r²SCAN+D3(BJ)-ATM gives Ag8InSbBi2 in P-4m2 (superlattice period 1 + 1) a cell volume per atom of 20.7 Å³ per atom.
WC predicts that Nb2NiRu in P4/mmm (superlattice period 1 + 1) has a cell volume per atom of 14.7 Å³ per atom.
When AgGaS2 (I-42d) is measured, the volume is 21.30 Å³/atom (diffraction). PET-OMat-S (machine-learned potential) gives silver gallium sulfide in P3m1 a cell volume per atom of 19.5 Å³ per atom.
HSE predicts that Ru3P2 in P-3m1 has a cell volume per atom of 13.5 Å³ per atom.
r²SCAN predicts that InGa2As2Sb in Imm2 has a cell volume per atom of 26.5 Å³ per atom.
r²SCAN predicts that Nb6CoRh in P-4m2 (superlattice period 2 + 2) has a cell volume per atom of 16.6 Å³ per atom.
r²SCAN gives Ag4Au2InSn in P3m1 (superlattice period 1 + 1) a cell volume per atom of 19.2 Å³ per atom.
HSE predicts that In2S in R-3m has a cell volume per atom of 25.3 Å³ per atom.
DFT-LDA predicts that Hf2FeIr in Fm-3m has a cell volume per atom of 15.7 Å³ per atom.
HSE gives Sc8FeRuCo2 in P2_12_12 (superlattice period 2 + 2) a cell volume per atom of 18.9 Å³ per atom.
rSCAN predicts that TaTi in Pm-3m (superlattice period 1 + 1) has a cell volume per atom of 17.4 Å³ per atom.
MACE-MPA-0 (machine-learned potential) predicts that Pt2Al3 in P-3m1 has a cell volume per atom of 16.2 Å³ per atom.
r²SCAN gives Nb2NiPtGe2 in P21/c (2 + 2 superlattice) a cell volume per atom of 15.1 Å³ per atom.
HSE gives ScTiAu2 in Pmm2 (1 + 1 superlattice) a cell volume per atom of 18.2 Å³ per atom.
r²SCAN gives HfZrCSe in P-6m2 a cell volume per atom of 16.2 Å³ per atom.
GGA-PBEsol gives ordered Mo0.5W0.5N in P-6m2 (superlattice period 3 + 3) a cell volume per atom of 10.0 Å³ per atom.
rev-vdW-DF2 predicts that ordered BiSeI0.5Cl0.5 in P3m1 (superlattice period 2 + 2) has a cell volume per atom of 32.1 Å³ per atom.
PET-MAD-S 1.6 (machine-learned potential) gives HfZrTiRuN4 in Pm (superlattice period 2 + 2) a cell volume per atom of 10.7 Å³ per atom.
PET-OMat-S (machine-learned potential) gives Ba2Sr2Hg3Ga in Pmm2 (superlattice period 1 + 1) a cell volume per atom of 36.3 Å³ per atom.
HSE gives La2Y2GePTe2 in Cmmm (3 + 3 superlattice) a cell volume per atom of 29.0 Å³ per atom.
Experiment gives CaF2 (Fm-3m) a volume of 13.59 Å³/atom (diffraction). GGA-PBEsol gives fluorite calcium fluoride a cell volume per atom of 13.3 Å³ per atom.
PET-OMat-S (machine-learned potential) gives Cr4In in I4/m (remark: not the ground state) a cell volume per atom of 13.3 Å³ per atom.
GGA-PBEsol predicts that Y2Si3Ge3 in Amm2 (1 + 1 superlattice) has a cell volume per atom of 19.2 Å³ per atom.
r²SCAN predicts that ZrNb2N in P4/nmm has a cell volume per atom of 15.4 Å³ per atom.
In experiments on NbIrSi (Pnma), the volume is 14.76 Å³/atom (diffraction). r²SCAN+rVV10+SOC predicts that NbIrSi in Pnma has a cell volume per atom of 14.7 Å³ per atom.
HSE12 predicts that V6PdPt in P-4m2 (superlattice period 2 + 2) has a cell volume per atom of 13.5 Å³ per atom.
SG4 gives Mo2W2Ir2PtAg in Pm (superlattice period 2 + 2) a cell volume per atom of 14.9 Å³ per atom.
PET-OMat-S (machine-learned potential) predicts that Hf2GaB in R3m has a cell volume per atom of 17.7 Å³ per atom.
GGA-PBEsol predicts that ZrNbC in P-3m1 (superlattice period 2 + 2) has a cell volume per atom of 15.1 Å³ per atom.
GGA-PBEsol gives MgHf2In in P4/mmm a cell volume per atom of 20.7 Å³ per atom.
r²SCAN+rVV10 predicts that Hf3Pt2Ni in P21/m has a cell volume per atom of 17.6 Å³ per atom.
MACE-MPA-0+D3(BJ) (machine-learned potential) predicts that SnGeSe4 in P2221 (2 + 2 superlattice) has a cell volume per atom of 28.0 Å³ per atom.